NaLiSe2 (P3m1) (on the lattice of NaLiS2) was studied in HSEsol, where its theoretical smallest valence-to-conduction band gap at the same k-point equals 1.232 eV.

SiSn (Imm2) was studied in MACE-MPA-0+D3(BJ) (machine-learned potential), where its volume equals 26.5 Å³ per atom.

Within DFT-PBEsol, Mg2Zn2S3Se (P3m1) is found to have an elastic stiffness c13 of 41.48 GPa, an elastic stiffness c33 of 109.4 GPa, an elastic stiffness c44 of 18.88 GPa, a ν_VRH of 0.338, a longitudinal sound velocity v_l (polycrystalline) of 5.273 km/s and a v_t (polycrystal) of 2.608 km/s.

Sc5GaN6 (P-3m1) was studied in DFT-PBE (remark: doubtful: the gap is so narrow that the bands may be inverted), where its hole eff. mass (directional harmonic avg.) equals 0.614 mₑ.

Within PBE+D3(BJ), InAlSe2Te (Cm) (+1.5% uniaxial strain along [100]) is found to have a DOS near E_F (about ±0.2 eV) of 0.112 states/eV per atom, an E_strain of 0.947 meV atom⁻¹ and a uniaxial tensile stress (negative in compression) of 0.835 GPa.

Within LDA+SOC, MoRe3S4Te4 (R3m) is found to have a DOS near E_F (about ±0.4 eV) of 0.254 states/eV per atom.

Within PET-OMat-S (machine-learned potential), WCrO6 (P4/mmm) is found to have a Voigt–Reuss–Hill shear modulus of 98.55 GPa, a polycrystalline Young's modulus (Hill) of 239.9 GPa, an elastic stiffness c11 of 441.5 GPa, an elastic stiffness c12 of 15.34 GPa, an elastic stiffness c13 of 0.80 GPa and an elastic stiffness c33 of 361.8 GPa.

RuCo2PdSi8 (Pmmm) was studied in DFT-r2SCAN, where its mass per unit volume equals 5.516 g/cm³, its average nearest-neighbor distance equals 2.321 Å, its unit-cell parameter a equals 3.764 Å, its b-axis length equals 5.858 Å, its c-axis length equals 7.509 Å and its Pd-site bond length averaged over the 8 nearest neighbours equals 2.500 Å.

Ho3Ni4Bi8 (Pbam) was studied in DFT-PBE, where its E_f equals -0.33 eV atom⁻¹.

Hg2SeTe (R3m) was studied in SevenNet-l3i5 (machine-learned potential), where its volume equals 34.0 Å³ per atom.

An isolated sheet of SnAsSe3 (+4.8% uniaxial strain in its plane, at right angles to a shortest lattice vector) was studied in HSE03 (remark: doubtful: the k-points may have missed a band edge, or a crossing of bands), where its electron affinity (EA) equals 4.46 eV.

Within revPBE, a sheet of MoSnSe4 is found to have a theoretical E_gap of 0.00 eV.

SrCaC2O6 (Pmc21) (+0.75% biaxial strain in the (001) plane) was studied in DFT-r2SCAN, where its unit-cell parameter a equals 5.303 Å, its b-axis length equals 6.455 Å, its c-axis length equals 7.279 Å, its mass per unit volume equals 3.302 g/cm³, its average nearest-neighbor distance equals 1.523 Å and its minimum first-shell coordination distance d_min of Sr equals 2.558 Å. Experimentally, SrCaC2O6 (Pmc21) has a = 5.214, b = 6.43, c = 7.301 Å (diffraction, on the paper's own axes).

PbTiTe3 (R3m) was studied in DFT (LDA), where its volume equals 28.5 Å³ per atom.

TaNb3C2N2 (Pmm2) (-0.75% biaxial strain in the (100) plane) was studied in MACE-MPA-0 (machine-learned potential), where its volume equals 11.0 Å³ per atom.

Within DFT-PBEsol, HfZr (P-6m2) (+3% biaxial strain in the (0001) plane, other dimensions held) is found to have a lowest ω_opt(Γ) (< 0 if imaginary) of 85.28 1/cm.

Ni4MgGe (P-6m2) (at 15 GPa) was studied in DFT-PBEsol, where its DOS near E_F (about ±0.2 eV) equals 0.576 states/eV per atom.

Within DFT-r2SCAN, ScIn2GaO6 (R3) is found to have a theoretical E_gap of 3.10 eV.

AlInP2 (P3m1) (on the lattice of AlInAs2) was studied in DFT-PBEsol, where its average nearest-neighbor distance equals 2.494 Å and its avg. 1NN shell distance (P site) equals 2.590 Å.

Within HSE06@PBE, In3GaTe4 (Pm) is found to have a theoretical smallest valence-to-conduction band gap at the same k-point of 0.780 eV.

Within DFT-PBE, Sb4AlP5 (R3m) is found to have an E_f of 0.06 eV atom⁻¹.

PtTiSi (F-43m) was studied in DFT-PBEsol, where its E_f equals -0.62 eV atom⁻¹.

Within DFT-r2SCAN, cubic Laves phase LaAl2 (Fd-3m) is found to have a B_0 of 70 GPa. Experiment gives it a bulk modulus of 69 GPa.

Within DFT-PBEsol, SiIn (I-4m2) is found to have a DOS near E_F (about ±0.2 eV) of 0.477 states/eV per atom and an avg. Fermi velocity v_F of 10.39 10⁵ m/s.